DFT results

CuPN2 in I-42d by DFT-HSE06 -> calculated direct band gap 3.658 eV
AlAsBa₂O₆ in Fm3̄m by GW (G0W0 from HSE06) -> calculated direct band gap 3.257 eV
B1 strontium oxide, -1.6% uniaxial deformation along [111] by v2-sregTM -> calculated direct band gap 3.316 eV [measured: SrO (Fm-3m): smallest direct gap = 5.79 eV (at X, at an unstated temperature, by optical measurements, on a single crystal)]
AuLuSSrTe₂ in Cmcm by MS2 -> calculated direct band gap 0.976 eV
Sr₂NF (strontium nitride fluoride) in R3̄m, using the Ba₂NF cell parameters by DFT-HSE06 -> calculated direct band gap 2.056 eV
beta-indium monoselenide, +1% uniaxial deformation along [11̄00] by DD-r2SCANH -> calculated direct band gap 1.558 eV [measured: unstrained InSe (P63/mmc): band gap = 1.28 eV]
Ba₂Br₂HgO₂ in C2/m, +1.2% uniaxial deformation along [001] by DFT (LDA) -> calculated direct band gap 3.521 eV
ordered SrGaAlTe₀.₅S₃.₅ in Cm by DFT-HSE06 -> calculated direct band gap 3.799 eV
SiO₂ (silica) in Cc by mBEEF -> calculated direct band gap 6.231 eV [measured: SiO2 (P42/mnm): optical gap = 8.75 eV (single crystal, 290 K, optical absorption threshold)]
InAlSb2 in P-4m2, +2% biaxial strain in the (001) plane, other dimensions held by TPSSh -> calculated direct band gap 0.914 eV
GeSi7 in P-43m, +2.4% uniaxial strain along [111] by DFT-HSE06 -> calculated direct band gap 0.897 eV
Mg₂N₂Zn in C2/m by DFT-r2SCAN -> calculated direct band gap 1.066 eV
ordered Sn₀.₄Ge₀.₆S₀.₄Te₀.₆ in Cm, -1% uniaxial deformation along [100] by DD-r2SCANH -> calculated direct band gap 0.788 eV
CdO₈S₂Sr in R3̄ by DFT-HSE06 -> calculated direct band gap 6.686 eV
ordered Sn₀.₅Ge₀.₅S₀.₅Se₀.₅ in R3m, +4.5% biaxial strain parallel to (0001), zero out-of-plane strain by DFT-HSE06 -> calculated direct band gap 0.931 eV
ordered In₀.₅Al₀.₅P in P4̄m2, +3% isotropic strain within the (100) plane by QSGW -> calculated direct band gap 2.052 eV [measured: In0.5Al0.5P (zincblende random alloy, F-43m): smallest direct gap = 2.6 eV (film, low-temperature optical absorption)]
CaGe₃S₄ in Pm by evGW0@r2SCAN -> calculated direct band gap 1.072 eV
AgAlO₂ (silver aluminate) in Pna2₁ by PBEsol+D3(BJ) -> calculated direct band gap 0.947 eV
K2Be2PAs in P-6m2 by N12 -> calculated direct band gap 1.051 eV
BaO₆PtW in P312 by MN15-L -> calculated direct band gap 2.421 eV
F₆MgPb in R3̄ by DD-RSH-CAM -> calculated direct band gap 9.378 eV
AgGaHg₂Se₄ in I4̄2m, using the AgCd₂GaSe₄ cell parameters by LAK -> calculated direct band gap 0.324 eV
LaO₆TaTi in P3̄1c, +1% biaxial strain parallel to (0001), zero out-of-plane strain by rSCAN -> calculated direct band gap 3.946 eV
AsCaMg₂P in P3m1 by HSE12s -> calculated direct band gap 2.817 eV